Lattice constant c: calculated and measured

CeCuSi (P63/mmc): calculated: DFT (PBEsol) 7.869 Å | expt.: 7.988 Å (polycrystal, powder X-ray diffraction); 7.955 Å (diffraction)
4Hb-TaS2: calculated: PBE+D3(BJ) 23.16 Å; r²SCAN+rVV10 23.92 Å; r²SCAN+D3(BJ) 23.77 Å; rVV10 23.89 Å | expt.: 23.62 Å (4Hb)
glaserite-type Cs3NaMo2O8: calculated: hybrid DFT (HSE06) 8.289 Å; DFT (r2SCAN) 8.231 Å | expt.: 8.219 Å (powder, 295 K, X-ray diffraction)
PrFe2Si2 (I4/mmm): calculated: DFT (PBEsol) 9.421 Å | expt.: 10.026 Å (diffraction)
YMnO3 (P63cm): calculated: DFT (PBE) 11.5 Å; hybrid DFT (HSE06) 11.38 Å; DFT (PBEsol) 11.41 Å; DFT (LDA) 11.34 Å; DFT (r2SCAN) 11.44 Å | expt.: 11.443 Å (diffraction)
Pd2Si (P-62m): calculated: DFT (LDA) 3.424 Å; hybrid DFT (HSE06) 3.5 Å; DFT (PBE) 3.516 Å; PBE0 3.499 Å; DFT (PBEsol) 3.446 Å | expt.: 3.437 Å (Fe2P type); 3.432 Å (Fe2P type (C22), Pd-rich limit); 3.433 Å (diffraction); 3.45 Å (C22 type)
rutile PbO2: calculated: HSEsol 3.347 Å; DFT (PBE) 3.444 Å; hybrid DFT (HSE06) 3.346 Å; DFT (PBEsol) 3.413 Å; DFT (LDA) 3.39 Å | expt.: 3.379 Å (rutile); 3.38 Å (rutile); 3.388 Å (plattnerite (tetragonal, C4)); 3.383 Å (rutile, powder, neutron diffraction)
Ni3Sn-type MoRh3: calculated: DFT (PBEsol) 4.318 Å; DFT (r2SCAN) 4.336 Å; DFT (PBE) 4.367 Å | expt.: 4.35 Å (ε, MgCd3 type)